{"compound": "rhombohedral lanthanum tungsten nitride", "space_group": "R3c", "experiment": "band gap = 1.2 eV (powder), smallest direct gap = 2.2 eV (powder)", "method": "QSGW with the vertex", "fundamental gap from vertex-corrected quasiparticle self-consistent GW [eV]": 2.01, "minimum direct band gap from QSGW with vertex corrections [eV]": 2.20}
{"compound": "orthorhombic lead pyrotantalate", "space_group": "Cmc2_1", "method": "hybrid DFT (HSE06)", "calculated minimum direct band gap [eV]": 4.39, "calculated band-gap energy (incl. SOC) [eV]": 4.02, "theoretical density [g/cm3]": 9.42, "ΔE vs. competing phases [meV per atom]": 39}
{"compound": "cubic CuFe3N", "space_group": "Pm-3m", "experiment": "CuFe3N (Pm-3m): saturation magnetisation = 1.6992 T (300 K, 10 nm thick polycrystalline film)", "method": "DFT (r2SCAN)", "largest atomic magnetic moment [μB]": 2.52, "saturation magnetization [T]": 1.71, "absolute spin polarisation at the Fermi level [%]": 75, "FM stabilisation energy against the most favourable competing order [meV per magnetic atom]": 18}
{"compound": "orthorhombic CaLiN", "space_group": "Pnma", "method": "r2SCAN+rVV10", "theoretical density [g/cm3]": 2.41, "ΔE vs. competing phases [meV per atom]": -41, "crystal binding energy relative to isolated atoms [eV per atom]": 3.69}
{"compound": "hexagonal LaNi2Rh3", "space_group": "P6/mmm", "method": "DFT (r2SCAN)", "shear modulus μ [GPa]": 74, "Young modulus [GPa]": 194}
{"compound": "orthorhombic BiMg2O6V", "space_group": "Cmcm", "system": "gap: HSE06, wavelength: 589, thickness: 500", "method": "DFT (r2SCAN)", "calculated Kane energy parameter of the lowest vertical band-to-band transition [eV]": 0.35}
{"compound": "orthorhombic Al2Ba3Ge3", "space_group": "Cmcm", "method": "DFT (r2SCAN)", "net magnetic moment μ [Bohr magnetons per atom]": 0.00}
{"compound": "hexagonal C6N6O3", "space_group": "P6_3/m", "system": "As_C", "method": "the study of a defect in HSE06 (with r2SCAN+rVV10's lattice and size correction)", "HSE06 donor ionization energy [eV]": 2.58, "acceptor transition level of the defect above the valence band maximum (HSE06) [eV]": 2.97, "HSE06 depth of the defect's deepest level from the nearer band edge [eV]": 1.05}
{"compound": "chalcopyrite Sb2SiZn", "method": "HSEsol", "calculated bandgap energy [eV]": 1.16}
{"compound": "orthorhombic As3In5S3", "space_group": "Pmm2", "method": "r2SCAN+rVV10", "shear modulus μ [GPa]": 15, "Young modulus [GPa]": 39}
{"compound": "orthorhombic N4Nb2Th", "space_group": "Cmcm", "method": "DFT (r2SCAN)", "compression modulus [GPa]": 255}
{"compound": "orthorhombic Al8GeO14", "space_group": "Pmc2_1", "method": "DFT (r2SCAN)", "formation energy per atom [eV per atom]": -3.02}
{"compound": "cubic Fe2GaIr", "space_group": "F-43m", "method": "r2SCAN+rVV10", "theoretical density [g/cm3]": 12.09, "ΔE vs. competing phases [meV per atom]": 16, "crystal binding energy relative to isolated atoms [eV per atom]": 5.38, "N(E_F) [per eV per atom]": 0.63}
{"compound": "tetragonal platinum monosulfide", "system": "v_S^×, S-rich chemical potentials", "method": "DFT (r2SCAN)", "defect formation enthalpy ΔH_f [eV]": 3.85}
{"compound": "tetragonal As2Ca2PPt7Ti", "space_group": "I-4m2", "method": "DFT (r2SCAN)", "compression modulus [GPa]": 153}
{"compound": "orthorhombic AgCu2Pd2Y", "space_group": "Imm2", "method": "DFT (r2SCAN)", "atomic volume [Å³ per atom]": 16.2}
{"compound": "BaSrAuSi3", "space_group": "Fmmm", "system": "neutral Au vacancy, Au-rich", "method": "DFT (r2SCAN)", "defect formation enthalpy ΔH_f [eV]": 2.24}
{"compound": "olivine iron(III) phosphate", "experiment": "FePO4 (P3121): bulk modulus = 24.2 GPa (high-pressure neutron powder diffraction)", "method": "r2SCAN+U", "compression modulus [GPa]": 61}
{"compound": "triclinic GaIr7O48Sr24", "space_group": "P-1", "method": "DFT (r2SCAN)", "compression modulus [GPa]": 99}
{"compound": "rhombohedral Nb4Ru", "space_group": "R-3m", "system": "(02-21) slab", "method": "DFT (r2SCAN)", "E_vac − E_F [eV]": 3.74}
{"compound": "monoclinic CrLi3Ni4O8", "space_group": "C2/m", "method": "r2SCAN+U", "theoretical density [g/cm3]": 5.18, "ΔE vs. competing phases [meV per atom]": 38, "N(E_F) [per eV per atom]": 0.15}
{"compound": "hexagonal C6Ga3Ti4", "space_group": "P6_3/mmc", "method": "DFT (r2SCAN)", "atomic volume [Å³ per atom]": 10.9}
{"compound": "hexagonal Bi2O9Si3", "space_group": "P6_3/m", "system": "(10-10) slab, against: GaN", "method": "DFT (r2SCAN)", "ionization potential (semilocal DFT) [eV]": 7.87, "electron affinity χ from a semilocal functional [eV]": 3.42}
{"compound": "Pd6Ag3Sn", "space_group": "C2/m", "system": "no spin", "method": "DFT (r2SCAN)", "theoretical density [g/cm3]": 11.20, "crystal binding energy relative to isolated atoms [eV per atom]": 3.88, "N(E_F) [per eV per atom]": 0.365}
{"compound": "orthorhombic AlTa3", "space_group": "Cmcm", "method": "DFT (LDA)", "net magnetic moment μ [Bohr magnetons per atom]": 0.00}
{"compound": "CaMn2F6", "space_group": "P42/mnm", "system": "neutral Mn vacancy", "method": "r2SCAN+U", "net moment change per monovacancy (ΔM_vac) [μB]": 3}
{"compound": "RaNbO2N", "space_group": "P4/mmm", "method": "r2SCAN+rVV10", "compression modulus [GPa]": 190}
{"compound": "monoclinic Bi5Sc6Te", "space_group": "C2/m", "system": "(10-1) slab", "method": "DFT (PBEsol)", "surface energy σ [J/m²]": 0.52}
{"compound": "Zr2RhAu3", "space_group": "P4mm", "method": "DFT (r2SCAN)", "theoretical density [g/cm3]": 13.37, "ΔE vs. competing phases [meV per atom]": -15, "crystal binding energy relative to isolated atoms [eV per atom]": 5.23, "N(E_F) [per eV per atom]": 0.52}
{"compound": "orthorhombic In4La", "space_group": "Cmmm", "method": "r2SCAN+rVV10", "theoretical density [g/cm3]": 7.52, "ΔE vs. competing phases [meV per atom]": 21, "crystal binding energy relative to isolated atoms [eV per atom]": 3.43, "N(E_F) [per eV per atom]": 0.41}
{"compound": "SrAlTaO5", "space_group": "C2/c", "system": "(10-2) surface", "method": "DFT (r2SCAN)", "surface energy σ [J/m²]": 1.19}
{"compound": "hexagonal Ga3Sb3Zr10", "space_group": "P-62m", "method": "r2SCAN+rVV10", "net magnetic moment μ [Bohr magnetons per atom]": 0.00}